Calculated properties

With PBE+U, we obtain for C₃Ga₂Gd₂Rh₁₅ (R-3m) a lattice constant a of 9.177 Å and a lattice constant c of 13.60 Å. Calculations on wurtzite GaP (P63mc) (+1.5% biaxial strain in the (0001) plane) with r2SCAN meta-GGA yield a lattice constant a of 3.900 Å, a lattice constant c of 6.306 Å, a density of 4.027 g/cm³, a mean distance to the nearest neighbour of 2.373 Å, a shortest distance from Ga to its first shell of neighbours of 2.373 Å and a longest distance from Ga to its first shell of neighbours of 2.383 Å. Experiment gives GaP (P63mc) a = 3.842, c = 6.335 Å (nanostructure, synchrotron X-ray diffraction). Experiment gives unstrained GaP (zinc blende, F-43m) a density of 4.138 g/cm³. With DFT-LDA, we obtain for ScZnAlO4 (R3m) a lattice constant a of 3.189 Å, a lattice constant c of 25.04 Å, a density of 4.549 g/cm³, a mean distance to the nearest neighbour of 1.908 Å, a shortest distance from Zn to its first shell of neighbours of 1.925 Å and a longest distance from Zn to its first shell of neighbours of 1.958 Å. Calculations on AsGaIn₃N₃ (P3m1) (-1% (11-20) biaxial strain) with DFT (PBEsol) yield a lattice constant a of 3.552 Å, a lattice constant c of 12.18 Å, a density of 6.560 g/cm³, a mean distance to the nearest neighbour of 2.171 Å, a shortest distance from N to its first shell of neighbours of 2.087 Å and a longest distance from N to its first shell of neighbours of 2.191 Å. Calculations on AlGaHfMoO₈ (Cm) with r2SCAN meta-GGA yield a lattice constant a of 12.47 Å, a lattice constant b of 3.804 Å, a lattice constant c of 6.493 Å, a density of 5.644 g/cm³, a mean distance to the nearest neighbour of 1.848 Å and a β of the conventional cell of 107.5 °. Calculations on ordered W₀.₇₅Mo₀.₂₅Te₂ (Pm) (at a pressure of 0.5 GPa) with PBE+D3(BJ) yield a lattice constant a of 6.274 Å, a lattice constant b of 3.483 Å, a lattice constant c of 13.36 Å, a density of 9.487 g/cm³, a mean distance to the nearest neighbour of 2.739 Å and a shortest distance from Te to its first shell of neighbours of 2.702 Å. With DFT (PBE), we obtain for M'-O₄TaY (P2/c) a lattice constant a of 5.148 Å, a lattice constant b of 5.539 Å, a lattice constant c of 5.335 Å, a density of 7.335 g/cm³, a mean distance to the nearest neighbour of 1.991 Å and a β of the conventional cell of 96.46 °. In the lab, it shows a = 5.11, c = 5.292 Å (XRD, on the paper's own axes). In the lab, O4TaY (M' monoclinic, P2/c) shows a density of 7.55 g/cm³ (lightly doped phosphor). With DFT (PBEsol), we obtain for AuCuLa₂Se₄ (Pma2) (-2.4% (001) biaxial strain) a lattice constant a of 7.511 Å, a lattice constant b of 7.407 Å, a lattice constant c of 6.589 Å, a density of 7.739 g/cm³, a mean distance to the nearest neighbour of 2.597 Å and a shortest distance from Se to its first shell of neighbours of 2.396 Å. With DFT (PBE), we obtain for ErFe2Si3 (I4/mmm) a lattice constant a of 3.918 Å and a lattice constant c of 23.67 Å. With DFT (PBEsol), we obtain for MgZr2O5 (Cmcm) (-1.5% biaxial strain in the (001) plane) a lattice constant a of 3.905 Å, a lattice constant b of 10.20 Å, a lattice constant c of 10.54 Å, a density of 4.535 g/cm³, a mean distance to the nearest neighbour of 2.007 Å and a shortest distance from Mg to its first shell of neighbours of 1.998 Å. Calculations on Cl₆GdK₂Li (Fm-3m) with PBE+U yield a lattice constant a of 10.44 Å. Calculations on As₂CoNiSi₂ (R3m) with DFT (PBE) yield a lattice constant a of 4.082 Å, a lattice constant c of 18.54 Å, a density of 6.027 g/cm³, a mean distance to the nearest neighbour of 2.386 Å, a shortest distance from Si to its first shell of neighbours of 2.337 Å and a longest distance from Si to its first shell of neighbours of 2.917 Å. Calculations on Co₂Mo₂Si₃Ti (Cmcm) (at a pressure of 2 GPa) with DFT (PBE) yield a lattice constant a of 3.501 Å, a lattice constant b of 9.924 Å, a lattice constant c of 12.13 Å, a density of 6.966 g/cm³, a mean distance to the nearest neighbour of 2.342 Å and a shortest distance from Mo to its first shell of neighbours of 2.550 Å. Calculations on ordered Mg₀.₂Hg₀.₈Te (I-4m2) with DFT (PBEsol) yield a lattice constant a of 4.620 Å, a lattice constant c of 32.22 Å, a density of 7.074 g/cm³ and a mean distance to the nearest neighbour of 2.812 Å. With DFT (PBE), we obtain for Co₅Fe₆Ni (Cmmm) (+2% (100) biaxial strain) a lattice constant a of 5.537 Å, a lattice constant b of 17.30 Å, a lattice constant c of 2.921 Å, a density of 8.171 g/cm³, a mean distance to the nearest neighbour of 2.471 Å and a shortest distance from Ni to its first shell of neighbours of 2.486 Å. With DFT (PBEsol), we obtain for ordered Mg₀.₄Zn₀.₆S (R3m) a lattice constant a of 3.860 Å, a lattice constant c of 47.65 Å, a density of 3.282 g/cm³ and a mean distance to the nearest neighbour of 2.349 Å. Calculations on ordered Si₀.₅Ge₀.₅ (R3m) (+1.6% (0001) biaxial strain) with DFT (PBEsol) yield a lattice constant a of 7.981 Å, a lattice constant c of 9.567 Å, a density of 3.803 g/cm³, a mean distance to the nearest neighbour of 2.403 Å, a shortest distance from Ge to its first shell of neighbours of 2.409 Å and a longest distance from Ge to its first shell of neighbours of 2.468 Å. With DFT (PBEsol), we obtain for HfNb₂O₈Zr (Pm) a lattice constant a of 5.348 Å, a lattice constant b of 3.279 Å, a lattice constant c of 7.809 Å, a density of 7.396 g/cm³, a mean distance to the nearest neighbour of 2.065 Å and a β of the conventional cell of 106.9 °. Calculations on L12 Al₃Sc (Pm-3m) with DFT (PBE) yield a lattice constant a of 4.106 Å, a density of 3.019 g/cm³, a mean distance to the nearest neighbour of 2.904 Å, a shortest distance from Al to its first shell of neighbours of 2.904 Å and a longest distance from Al to its first shell of neighbours of 2.904 Å. Experiment gives it a = 4.103 Å (L12 ordered cubic, 300 K) and a density of 3.032 g/cm³ (X-ray density). With rev-vdW-DF2, we obtain for BrINi (R3m) (+3% (0001) biaxial strain) a lattice constant a of 3.911 Å, a lattice constant c of 17.99 Å, a density of 5.549 g/cm³, a mean distance to the nearest neighbour of 2.654 Å, a shortest distance from Ni to its first shell of neighbours of 2.631 Å and a longest distance from Ni to its first shell of neighbours of 2.700 Å. With DFT (PBEsol), we obtain for InSe (I4/mcm) a lattice constant a of 7.931 Å, a lattice constant c of 6.731 Å, a density of 6.081 g/cm³ and a mean distance to the nearest neighbour of 2.807 Å. When InSe (phase not stated) is measured, the density is 5.55 g/cm³. With DFT (PBE), we obtain for HP3-S₂Si a lattice constant a of 5.640 Å, a lattice constant c of 8.717 Å, a density of 2.209 g/cm³, a mean distance to the nearest neighbour of 2.152 Å, a shortest distance from S to its first shell of neighbours of 2.152 Å and a longest distance from S to its first shell of neighbours of 2.152 Å. When S2Si (I-42d) is measured, a = 5.42, c = 8.718 Å (diffraction). When S2Si (orthorhombic, Ibam) is measured, the density is 2.02 g/cm³. Calculations on ordered Ta₀.₅Nb₀.₅Re (P2/m) with DFT (PBE) yield a lattice constant a of 2.783 Å, a lattice constant b of 4.486 Å, a lattice constant c of 5.302 Å, a density of 16.44 g/cm³, a mean distance to the nearest neighbour of 2.752 Å and a β of the conventional cell of 99.50 °. With DFT (PBEsol), we obtain for CuK₅Sb₂ (R-3m) a lattice constant a of 5.890 Å, a lattice constant c of 27.85 Å, a density of 2.992 g/cm³, a mean distance to the nearest neighbour of 3.135 Å, a shortest distance from Cu to its first shell of neighbours of 2.469 Å and a longest distance from Cu to its first shell of neighbours of 2.469 Å.